DFT results

rhombohedral ThCdNAs (space group R-3m) was studied in DFT (r2SCAN), where its formation energy equals -1.23 eV/atom.
Within rVV10, SnCdSeTe (space group Pmn21) is found to have a formation energy of -0.37 eV/atom.
Within hybrid DFT (HSE06), Mg3Cu2ZnSi2 (space group P3m1) (on the lattice of Mg3Ir2ZnSi2) is found to have a calculated band gap of 0.00 eV.
Within SG4, rhombohedral Ag8SF6 (space group R-3) (remark: doubtful: the gap is so narrow that the bands may be crossed or inverted) is found to have a calculated smallest direct gap of 0.306 eV.
Within SOGGA, trigonal CdZn5Se6 (space group P3m1) (remark: doubtful: it includes the strain energy of another functional's geometry) is found to have a formation energy of -0.58 eV/atom.
triclinic Pt4SnSi3S4 (space group P1) was studied in DFT (r2SCAN), where its mean distance from Sn to its 4 nearest neighbours equals 2.527 Å.
KLiS (space group P-6m2) was studied in DFT (r2SCAN), where its mean electron effective mass equals 0.37 m_e.
Within PET-OMat-S+D3(BJ) (machine-learned potential), cubic LiTaOsSi (space group F-43m) is found to have a formation energy of -0.55 eV/atom.
Within SCAN, orthorhombic In3AlN3Sb (space group Pmm2) (remark: doubtful: it includes the strain energy of another functional's geometry) is found to have a formation energy of -0.05 eV/atom.
V4Cr (space group R-3m) was studied in mTASK, where its density of states within about 0.2 eV of the Fermi level equals 1.240 states/eV per atom.
Within MS-PBEl, orthorhombic FeB4 (space group Immm) is found to have a density of states within about 0.2 eV of the Fermi level of 0.183 states/eV per atom.
monoclinic Y6P3TeS2 (space group C2/m) was studied in PET-OMAD-S (machine-learned potential), where its volume equals 22.5 Å³/atom.
orthorhombic Ni3Au3Pd2 (space group C222) was studied in DFT (LDA), where its density of states within about 0.4 eV of the Fermi level equals 1.462 states/eV per atom, its spin polarisation near the Fermi level equals -42.48 % and its largest spin moment on one atom equals 0.633 μB.
Within hybrid DFT (HSE06), trigonal ZrV2S4Se2 (space group P-3m1) ((0001) biaxial strain, ε = -0.75%) is found to have a largest spin moment on one atom of 1.280 μB.
Within DFT (PBEsol), cubic CdSnF6 (space group Fm-3m) (using the CaSnF6 cell parameters) is found to have a static dielectric constant of 5.3.
Ti2Ga (space group Immm) was studied in RPA@r2SCAN, where its formation energy equals -0.39 eV/atom. When Ti2Ga (P63/mmc) is measured, the formation enthalpy is -117 kJ/mol (powder, 298 K, direct synthesis calorimetry).